compound  space group  case  theory  remark  result  measured
manganous oxide  Fm-3m  -  r2SCAN+U  -  largest local moment 4.28 Bohr magnetons; Js 0.53 T; magnetic energy difference ΔE = E_other − EFM (lowest-energy other order) -52.4 meV per magnetic atom  MnO (phase not stated): ordered moment = 4.58 μB (for Mn, type-II antiferromagnetic phase)
Be₂C₂Si  P-4m2  -  DFT-r2SCAN  -  enthalpy of formation -0.19 eV atom⁻¹  -
sodium zinc orthosilicate  Pc  -  DFT-r2SCAN  -  ion-clamped dielectric constant (r²SCAN) 2.64  -
CsInSe₂  I4/mcm  -  r2SCANh  -  enthalpy of formation -1.15 eV atom⁻¹  -
Al₂NiS₄  P3m1  -  DFT-r2SCAN  -  total magnetic moment per atom 0.00 μB/atom  -
AuCsSe  Cmcm  -  DFT-HSE06  -  calculated minimum direct band gap 2.88 eV  -
Rb2CaMnF6  Fm-3m  -  DFT-r2SCAN  -  total magnetic moment per atom 0.50 μB/atom  -
barium hafnium sulfide  Pnma  -  DFT-HSE06  -  calculated VBM–CBM gap 2.06 eV  -
NiCrF6  I4/m  -  r2SCAN+U  -  cell volume per atom 13.1 Å3/atom  -
ClCrLi₃O₄  P4/nmm  -  DFT-r2SCAN  -  enthalpy of formation -2.11 eV atom⁻¹  -
TlAgS  Cmcm  -  optB86b-vdW  -  cell volume per atom 25.5 Å3/atom  -
Rb2Te  P63/mmc  -  HSE06, on r2SCAN+rVV10's cells  -  dE_g/dP (HSE06) 168 meV per GPa; volume deformation potential aV of the HSE06 gap -2.59 eV  -
C₇Fe₄Si₂Ta₇  I4mm  -  DFT-r2SCAN  the magnetic order is undecided  total magnetic moment per atom 0.00 μB/atom  -
Al₇Cd₂La₃  R-3m  -  DFT-r2SCAN  -  total magnetic moment per atom 0.00 μB/atom  -
MgNi₂Zr₂  P4/mbm  compare: mixture  DFT (LDA)  -  V0 (LDA) 16.19 Å3/atom; formation energy in the local density approximation -0.403 eV atom⁻¹  -
cubic perovskite barium ruthenium trioxide  Pm-3m  -  DFT-r2SCAN  -  cell volume per atom 12.9 Å3/atom  BaRuO3 (R-3m): volume = 13.78 Å³/atom (diffraction)
Ba₃Fe₂O₅  Immm  -  r2SCAN+U  -  cell volume per atom 16.8 Å3/atom  -
LaB3C3  Pm-3n  -  DFT-PBE  -  incompressibility 248 GPa  -
Mg₃Mn₂O₆V  C2/m  -  PBE+U  -  calculated VBM–CBM gap 1.73 eV  -
AgSiF6  P21  -  DFT-r2SCAN  -  cell volume per atom 16.1 Å3/atom  -
CuLiSe  P4/nmm  -  DFT-HSE06  -  calculated minimum direct band gap 1.76 eV; density ρ 5.18 g/cm3  -
Cs3SrTlPb3  Cmc21  -  DFT-r2SCAN  -  enthalpy of formation -0.41 eV atom⁻¹  -
CsLi3Hg2S4  I-4m2  -  DFT-r2SCAN  -  total magnetic moment per atom 0.00 μB/atom  -
C₂CaO₆Tl₂  R-3m  -  DFT-HSE06  -  calculated VBM–CBM gap 4.94 eV  -
Br₄F₂K₂Nb  C2/m  -  r2SCAN+rVV10  -  total magnetic moment per atom 0.00 μB/atom  -
CuFe₂O₁₂Y₄  P-1  -  r2SCAN+U  -  largest local moment 3.29 Bohr magnetons; Js 0.00 T; magnetic energy difference ΔE = E_other − EFM (lowest-energy other order) -2 meV per magnetic atom  -
perovskite BaZrS3  Pnma  start: r²SCAN  G₀W₀@r2SCAN  -  lowest direct r2SCAN+G0W0 bandgap 2.13 eV; ΔEg (direct minus fundamental, G0W0 from r²SCAN) 0.00 eV  band gap = 1.92 eV (single crystal, 295 K, band-to-band photoluminescence)
Li₃NbS₄  I-42m  -  r2SCANh  -  calculated VBM–CBM gap 3.40 eV  -
potassium hafnium fluoride  P-3m1  -  DFT-HSE06  -  cell volume per atom 16.5 Å3/atom  -
BiSe₃Tl₃  R3m  -  r2SCAN+rVV10  -  cell volume per atom 30.5 Å3/atom  -
BiOF  I4mm  -  DFT-PBE  -  enthalpy of formation -1.75 eV atom⁻¹  -
C₂F₂O₆Pb₃  Cm  -  DFT-HSE06  -  calculated VBM–CBM gap 4.98 eV  -